{"compound": "Y3BiO4SeS", "space_group": "Amm2", "method": "HSEsol", "theoretical band gap [eV]": 2.88}
{"compound": "Pb5SSe2Te2", "space_group": "R3m", "system": "(11-20) face, 6.6 Å thick film", "method": "PBE0", "electron affinity (EA) [eV]": 3.52}
{"compound": "MnBi2Te4", "system": "ultrathin sheet", "method": "PBEsol", "valence band maximum below the vacuum level [eV]": 4.65}
{"compound": "CuPt-ordered InAlP2", "space_group": "R3m", "system": "(11-20) surface, 8.1 Å film", "method": "PBE", "theoretical band gap [eV]": 1.51, "observed": "Al0.5In0.5P (alloy, F-43m): smallest direct gap 2.61 eV (film, 6e+17 carriers per cm³, p-type cladding layer in laser structure, photoreflectance)"}
{"compound": "Mg2ZnO3", "space_group": "P3m1", "system": "point defect Ga_Zn (site 1 of 2), site fraction 1/6", "method": "LDA", "energy of substitution [eV]": 0.14}
{"compound": "In2Al3Sb5", "space_group": "R3m", "system": "(11-20) face, 6.8 Å thick film", "method": "PBE", "surface formation energy [J m-2]": 0.46}
{"compound": "cubic Laves phase ZrV2", "system": "point defect Va_Zr[0], 24-atom host supercell", "method": "r2SCAN", "average DOS within approximately ±0.4 eV of the Fermi level [states/eV per atom]": 1.422}
{"compound": "In2AlAs3", "space_group": "P3m1", "system": "(11-20) surface, 8.5 Å film", "method": "PBE", "valence band maximum below the vacuum level [eV]": 5.07}
{"compound": "PbAlGaO4", "space_group": "Cc", "method": "LDA", "remark": "doubtful: it includes the strain energy of another functional's geometry", "formation energy per atom [eV/atom]": -2.27}
{"compound": "SrVN2", "space_group": "P2_1/c", "system": "(010) face, 3.7 Å thick film", "method": "PBE", "remark": "doubtful: it includes the strain energy of another functional's geometry", "surface formation energy [J m-2]": 0.91}
{"compound": "Au2PbPSb", "space_group": "Amm2", "method": "PBEsol", "atomic volume [A^3/atom]": 25.2}
{"compound": "TiTaC2", "space_group": "R-3m", "system": "point defect Cl_C, site fraction 1/14", "method": "PBEsol", "average DOS within approximately ±0.4 eV of the Fermi level [states/eV per atom]": 0.296}
{"compound": "Na4OBr2", "space_group": "I4/mmm", "method": "LDA", "atomic volume [A^3/atom]": 20.0, "observed": "volume 21.77 Å³/atom (diffraction)"}
{"compound": "BaAu2PbO4", "space_group": "C2/m", "system": "(010) face, 5.7 Å thick film", "method": "PW91", "WF [eV]": 4.39}
{"compound": "PtInSn", "space_group": "Pmmn", "system": "(010) surface, 9.1 Å film", "method": "PBEsol", "WF [eV]": 4.55}
{"compound": "AuCdSn2", "space_group": "P-3m1", "method": "PET-MAD-S 1.6 (machine-learned potential)", "bulk elastic modulus [GPa]": 56}
{"compound": "YSc2InN4", "space_group": "I4/mmm", "system": "point defect Sn_Sc, site fraction 1/8", "method": "LDA", "remark": "doubtful: it includes the strain energy of another functional's geometry", "energy of substitution [eV]": 5.30}
{"compound": "InGa2Se3", "space_group": "Cm", "method": "r2SCAN+D3(BJ)", "formation energy per atom [eV/atom]": -0.65}
{"compound": "WSiC2", "space_group": "P63mc", "method": "PBEsol", "remark": "without LO-TO splitting", "maximum zone-center phonon frequency (no LO-TO splitting) [cm⁻¹]": 777}
{"compound": "Si2GeSn", "space_group": "P3m1", "system": "neutral Si vacancy (next to 1 Ge and 3 Sn), 36-atom cell", "method": "PBEsol", "remark": "doubtful", "total magnetic moment per cell [μ_B]": 0.002}
{"compound": "Ga3Al3As2PSb3", "space_group": "P31m", "system": "(10-10) surface, 12.5 Å film", "method": "PBE+D3", "electron affinity (EA) [eV]": 3.98}
{"compound": "Sn2Pt2Se5S3", "system": "sheet", "method": "PBE", "enthalpy of mixing from the two-dimensional end members SnPtS4 and SnPtSe4 of the same structure type [meV per atom]": 16.70}
{"compound": "SnF2", "space_group": "P4_12_12", "method": "LDA", "theoretical Eg^dir [eV]": 3.328}
{"compound": "zincblende CdSe", "space_group": "F-43m", "system": "(110) face, 13.1 Å thick film", "method": "LDA", "theoretical band gap [eV]": 1.23, "observed": "bulk CdSe (zincblende, F-43m): band gap 1.7 eV (300 K)"}
{"compound": "Ru3Rh", "space_group": "Cmcm", "system": "(001) face, 4.3 Å thick film", "method": "PBE", "WF [eV]": 5.02}
{"compound": "Y2ScAlN4", "space_group": "R3m", "method": "PET-OMAD-S (machine-learned potential)", "shear modulus (VRH average) [GPa]": 114.5, "E_VRH [GPa]": 284.8, "elastic stiffness coefficient c11 [GPa]": 340.8, "elastic stiffness coefficient c12 [GPa]": 124.3, "elastic stiffness coefficient c13 [GPa]": 87.29, "elastic stiffness coefficient c33 [GPa]": 390.0}
{"compound": "As2Se3", "space_group": "R-3m", "system": "ultrathin sheet, 1 layer thick", "method": "PET-OMAD-S+D3(BJ) (machine-learned potential)", "formation energy per atom [eV/atom]": -0.03}
{"compound": "BaCu2PAs", "space_group": "I4mm", "method": "PBEsol", "length of lattice vector a [Å]": 4.085, "c-axis length [Å]": 11.57}
{"compound": "CdSnCl4", "space_group": "C2/m", "system": "ultrathin sheet, 2 ML", "method": "rev-vdW-DF2", "electron affinity (EA) [eV]": 4.05}
{"compound": "TiSnO4", "space_group": "Cmmm", "system": "(010) face, 10.1 Å thick film", "method": "PBEsol", "theoretical band gap [eV]": 1.32}
{"compound": "AlCl3", "space_group": "C2/m", "method": "r2SCAN+D3(BJ)", "average layer spacing d_avg [Å]": 5.800}
{"compound": "Zr4CoAu", "space_group": "I422", "system": "(100) face, 10.0 Å thick film", "method": "PBE", "WF [eV]": 3.13}